First-principles data

With rev-vdW-DF2, we obtain for ordered In0.5Ga0.5S0.5Se0.5 (space group Cm) (ε_biax = -1.5% in the (001) plane) a volume of 23.8 Å³/atom.
With r2SCAN+D3(BJ), we obtain for ordered Cd0.6Zn0.4Se0.4Te0.6 (space group R3m) a hole mass (harmonic mean over directions) of 0.297 m_e.
Calculations on eta-Hf3N2 with r2SCAN+D3(BJ) yield a density of states within about 0.2 eV of the Fermi level of 0.250 states/eV per atom.
With r2SCAN+D3(BJ)-ATM, we obtain for Br2S2Zr (space group C2/m) (ε_biax = +2% in the (001) plane) a volume of 27.4 Å³/atom.
Calculations on Cu7V (space group Fm-3m) with PET-OMat-S (machine-learned potential) yield a shear modulus (Hill average) of 43.92 GPa, a Young's modulus (Hill average) of 118.2 GPa, an elastic constant C11 of 156.5 GPa, an elastic constant C12 of 113.3 GPa, an elastic constant C44 of 70.35 GPa and a Poisson's ratio (Hill average) of 0.346.
With r2SCAN meta-GGA, we obtain for BaCaFeSe6Sr (space group F-43m) a density of states within about 0.2 eV of the Fermi level of 0.518 states/eV per atom, a spin polarisation near the Fermi level of 8.76 % and a largest spin moment on one atom of 3.079 μB.
With r2SCAN+SOC, we obtain for AuGaTiZn (space group Pmmm) a density of states within about 0.2 eV of the Fermi level of 0.512 states/eV per atom and a mean Fermi velocity of 4.655 10⁵ m/s.
With rVV10, we obtain for PtS2Se2Sn (space group P-3m1) an energy of formation of -0.42 eV/atom.
With DFT (PBEsol), we obtain for CoGaNi2 (space group P4/mmm) a net moment of 0.47 μB/atom.
With DFT (PBEsol), we obtain for EuIn2O4I (space group P4/mmm) (remark: doubtful: the cell is unstable against strain in DFT) an elastic constant C11 of 163.7 GPa, an elastic constant C12 of 70.03 GPa, an elastic constant C13 of 11.70 GPa, an elastic constant C33 of 68.97 GPa and an elastic constant C44 of -29.85 GPa.
Calculations on CsVCl6 (space group C2/m) with r2SCAN meta-GGA yield a calculated band gap of 0.99 eV.
With r2SCAN+rVV10, we obtain for Ni5PdTi2 (space group I4/mmm) an energy of formation of -0.45 eV/atom.
Calculations on BiInS3 (space group P2_1/m) (ε_biax = -1.6% in the (010) plane) with r2SCAN meta-GGA yield a volume of 25.2 Å³/atom.
With r2SCAN meta-GGA, we obtain for K4Sb2Zn (space group R-3m) an energy of formation of -0.56 eV/atom.
Calculations on Pd (space group Fm-3m) (+0.75% biaxial strain in the (111) plane) with DFT (PBEsol) yield a volume of 14.7 Å³/atom. As measured, unstrained Pd (Fm-3m) has a volume of 14.75 Å³/atom (diffraction).
Calculations on C3NZr4 (space group Pm-3m) with DFT (PBEsol) yield an energy of formation of -1.22 eV/atom.
With DFT (PBEsol), we obtain for Ca2Si3 (space group Immm) a bulk modulus of 64 GPa.
Calculations on Ba2In (space group I4/mcm) with DFT (PBEsol) yield a bulk modulus of 18 GPa.
With HSE06 hybrid DFT, we obtain for SiZn2Zr (space group P4/mmm) (remark: without LO-TO splitting) a top optical phonon of 319 cm-1.
With r2SCAN+SOC, we obtain for cobalt aluminide (space group P6/mmm) a density of states within about 0.2 eV of the Fermi level of 0.772 states/eV per atom, a largest spin moment on one atom of 1.404 μB and a largest orbital moment on one atom, in size of 0.058 μB.
Calculations on ordered LiSn0.5Ge0.5S2 (space group Cm) with DFT (PBEsol) yield an energy of formation of -0.81 eV/atom.
Calculations on TaSe2 (space group R-3m) (+2.25% shear strain between [1-100] and [11-20]) with rev-vdW-DF2 yield a lowest optical phonon at the zone centre (negative if imaginary) of 144.9 cm⁻¹.
Calculations on CaSn3Te4 (space group Pm-3m) with PET-OMAD-S (machine-learned potential) yield an energy of formation of -0.63 eV/atom.
With PET-OMAD-S (machine-learned potential), we obtain for Cd2PbSeTe2 (space group Cm) (ε_[010] = -1.5%, uniaxial) a volume of 35.1 Å³/atom.